Calculated properties

Calculations on tetragonal Zn5SeS4 (space group I-4m2, no. 119) with r2SCAN yield a volume of 20.2 Å³/atom. Calculations on tetragonal BiNdO2Cl2 (space group P4mm, no. 99) with r2SCANh yield a volume of 18.6 Å³/atom. With r2SCAN, we obtain for rhombohedral Mg2BaSb2O8 (space group R-3, no. 148) a volume of 14.3 Å³/atom. Calculations on triclinic Mn7P6O24 (space group P-1, no. 2) with r2SCAN+U yield a volume of 11.6 Å³/atom. With r2SCAN+rVV10, we obtain for orthorhombic CeSrO3 a volume of 15.8 Å³/atom. With r2SCAN, we obtain for monoclinic V12O29 (space group C2/m, no. 12) a volume of 12.1 Å³/atom. Calculations on cubic FeNaCs2F6 (space group Fm-3m, no. 225) with r2SCAN+U yield a volume of 16.6 Å³/atom. When it is measured, the volume is 16.68 Å³/atom (diffraction). Calculations on CaCuIn2 (space group Cmcm) with r2SCAN yield a volume of 22.1 Å³/atom. Experiment gives CaCuIn2 (Cmcm) a volume of 22.09 Å³/atom (diffraction).